| formula | symmetry | system | functional | remark | result | lab value |
|---|---|---|---|---|---|---|
| Mg6RuIn2 | No. 189 | - | PBEsol+DMFT | - | maximum PM-phase persistent d-shell moment 0.203 Bohr magnetons; largest instantaneous d-electron local moment 1.260 Bohr magnetons; quasiparticle mass renormalization 1.113 | - |
| HfMoB4 | No. 71 | - | DFT-HSE06 | - | mean density of states in a window of roughly ±0.2 eV centred on E_F 0.205 states/eV per atom | - |
| MgCd3SeTe3 | P3m1 | -0.75% uniaxial strain along [11-20] | DFT-PBEsol | without LO-TO splitting | highest phonon wavenumber at q = 0 (without LO–TO splitting) 263 cm-1 | - |
| SrAuSb | No. 187 | - | DFT-HSE06 | - | cell volume per atom 28.4 Å³/atom | SrAuSb (P63/mmc): volume 27.40 Å³/atom (diffraction) |
| NiAu2Zn3 | No. 123 | - | DFT-HSE06 | - | cell volume per atom 14.6 Å³/atom | - |
| Hf2N2Se | No. 194 | - | rev-vdW-DF2 | - | cell volume per atom 14.8 Å³/atom | - |
| La2Al2SeS3 | No. 6 | - | DFT-r2SCAN | - | cell volume per atom 22.4 Å³/atom | - |
| RbTlInNbTe4 | No. 23 | - | LAK | doubtful: it includes the strain energy of another functional's geometry | enthalpy of formation -0.60 eV per atom | - |